Computed values

Crystal & Space group & measured & Method & Result \\
\hline
BeAl$_2$Te$_4$ & I-4 & - & HSEsol & calculated lowest direct bandgap 2.31 eV; density 4.85 g cm⁻³; energy relative to competing phases -9 meV atom⁻¹ \\
cubic boron arsenide & F-43m & smallest direct gap = 4.12 eV (zinc blende, 300 K, spectroscopic ellipsometry), density = 5.22 g/cm³ & hybrid DFT (HSE06) & calculated lowest direct bandgap 4.11 eV; density 5.24 g cm⁻³; energy relative to competing phases 14 meV atom⁻¹ \\
K2WBr6 & I4/m, no. 87 & - & r2SCAN+U & calculated lowest direct bandgap 1.57 eV \\
TlAlTe$_2$ & I4/mcm & - & DFT (r2SCAN) & calculated lowest direct bandgap 0.96 eV \\
BaHgO$_2$ & Pnnm & - & HSEsol & calculated lowest direct bandgap 4.36 eV; density 7.54 g cm⁻³; energy relative to competing phases 68 meV atom⁻¹ \\
cadmium germanium nitride & Pmc2$_1$ & - & HSEsol & calculated lowest direct bandgap 1.63 eV; density 6.95 g cm⁻³; energy relative to competing phases 82 meV atom⁻¹ \\
Tl$_3$BaBr$_5$ & P2$_1$2$_1$2$_1$ & - & hybrid DFT (HSE06) & calculated lowest direct bandgap 4.18 eV \\
cadmium perrhenate & P-3m1 & CdRe2O8 (phase not stated): density = 5.99 g/cm³ & r2SCANh & calculated lowest direct bandgap 5.71 eV; calculated band gap in the presence of spin-orbit coupling 5.62 eV; density 5.08 g cm⁻³; energy relative to competing phases -152 meV atom⁻¹ \\